DFT-r2SCAN run on Ca2PdCu3Sn4 (P-4m2) finished: average volume per atom = 21.4 Å³/atom
DFT-r2SCAN run on strontium indium rhenium nitride Sr2InReN4 (P-1) finished: average volume per atom = 18.3 Å³/atom
DFT-r2SCAN run on FeIr3 intermetallic (P4/mmm) finished: average volume per atom = 13.7 Å³/atom
DFT-r2SCAN run on Na2PuSbS4 (P2/m) finished: average volume per atom = 23.4 Å³/atom
r²SCAN+rVV10 run on lead gallium uranium chloride PbGa2UCl8 (P2/m) finished: average volume per atom = 30.6 Å³/atom
r²SCAN+rVV10 run on C9H8F7NSi (P-1) finished: average volume per atom = 10.2 Å³/atom
DFT-r2SCAN run on BaSr2Ga intermetallic (Cmcm) finished: average volume per atom = 43.4 Å³/atom
DFT-r2SCAN run on MgCrAu6 intermetallic (P4/mmm) finished: average volume per atom = 17.2 Å³/atom
DFT-r2SCAN run on TaNb2Fe intermetallic (I4/mmm) finished: average volume per atom = 16.4 Å³/atom
DFT-r2SCAN run on PbTiO3 (lead titanate) (C2/c) finished: average volume per atom = 15.9 Å³/atom; vs experiment: PbTiO3 (P4mm): volume 12.66 Å³/atom (90 K, diffraction)
DFT-r2SCAN run on Sc3IrCu2Al3 intermetallic (P-62m) finished: average volume per atom = 17.0 Å³/atom
r²SCAN+rVV10 run on C22H24N6O12Zn2 (P-1) finished: average volume per atom = 9.1 Å³/atom
DFT-r2SCAN run on NaCeO(PO4) (C2/c) finished: average volume per atom = 14.5 Å³/atom
DFT-r2SCAN run on SrPd2Zn intermetallic (R-3m) finished: average volume per atom = 19.2 Å³/atom
DFT-r2SCAN run on BaCuPu2N4 (Cmcm) finished: average volume per atom = 15.2 Å³/atom
r²SCAN+rVV10 run on manganese tantalum sulfide Mn2TaS6 (C2/m) finished: average volume per atom = 19.5 Å³/atom
r²SCAN+rVV10 run on Sr2Sn2Bi intermetallic (P4/mbm) finished: average volume per atom = 33.1 Å³/atom
r²SCAN+rVV10 run on C12H8F2N2O2 (P-1) finished: average volume per atom = 9.6 Å³/atom
DFT-r2SCAN run on magnesium niobium antimonide Mg14NbSb (Amm2) finished: average volume per atom = 21.9 Å³/atom
r²SCAN+rVV10 run on BaIn3Bi3 intermetallic (R-3) finished: average volume per atom = 35.8 Å³/atom
r²SCAN+U run on LiNi(SO4)2 (P1) finished: average volume per atom = 12.1 Å³/atom
DFT-r2SCAN run on Mg2Rh3In (P4/mmm) finished: average volume per atom = 15.3 Å³/atom
DFT-r2SCAN run on Nb3WMo8 (Immm) finished: average volume per atom = 16.2 Å³/atom
r²SCAN+rVV10 run on La6Ge2PS3 (C2/m) finished: average volume per atom = 27.7 Å³/atom